Crystal, Space group, Case, lab value, Theory, Remark, Result
BiSiTe3, No. 162, -, BiSiTe3 (R-3): band gap 0.25 eV (infrared absorption edge), hybrid DFT (HSE06), -, calculated smallest valence-to-conduction band separation at the same k-point 1.28 eV; calculated band gap in the presence of spin-orbit coupling 0.37 eV
HfCuGeAs, P4/nmm, (001) surface, -, the study of adsorption in HSE06 (starting from r2SCAN's structures), on one of two sides that nearly tie, DFT-HSE06 adsorption energy of atomic hydrogen -0.55 eV
TiSi2-type TiGe2, -, -, -, r2SCAN+rVV10, -, ΔHf -0.43 eV per atom
AlGa3N4(10-1) surface, No. 8, -, -, DFT (r2SCAN), -, surface energy 2.00 J/m^2
Cd5Te4S, No. 160, -, -, r2SCAN+rVV10, -, D_calc 5.62 g/cm³; signed distance to the hull of all other phases (positive above) 32 meV/atom; atomization energy per atom 2.50 eV per atom
GaCoMn, No. 156, -, -, DFT (r2SCAN), the magnetic order is undecided, largest atomic magnetic moment 3.29 μB; saturation magnetic polarisation Js 0.33 T; Fermi-level spin polarization magnitude 63 %; E(lowest non-FM order) − E(FM) -17 meV per magnetic atom
Ti2Ca3O7, No. 139, -, "Ti2Ca3O7 (Cmc21): band gap 3.94 eV (single crystal, 300 K, optical absorption)", hybrid DFT (HSE06), -, calculated bandgap energy 3.40 eV
Ta2MoIr, P42/mmc, (201) surface, -, DFT (r2SCAN), -, work function φ 4.43 eV
sulvanite-type Cu3VTe4, P-43m, -, -, hybrid DFT (HSE06), -, calculated smallest valence-to-conduction band separation at the same k-point 1.34 eV; calculated band gap in the presence of spin-orbit coupling 0.99 eV
Zn2TeSe, No. 115, interstitial cobalt atom, -, r2SCAN+rVV10, may include the filling of a band, interstitial cobalt binding energy -2.87 eV
Hf3ScN4, No. 221, -, -, DFT (PBEsol), -, cell volume per atom 11.3 Å³/atom
Hf3YN4, No. 194, dilute Ir impurity, -, DFT (r2SCAN), -, solution energy of Ir referenced to its chemical potential at saturation 3.23 eV; V(cell with one Ir solute) − V(pristine cell) -2.4 Å^3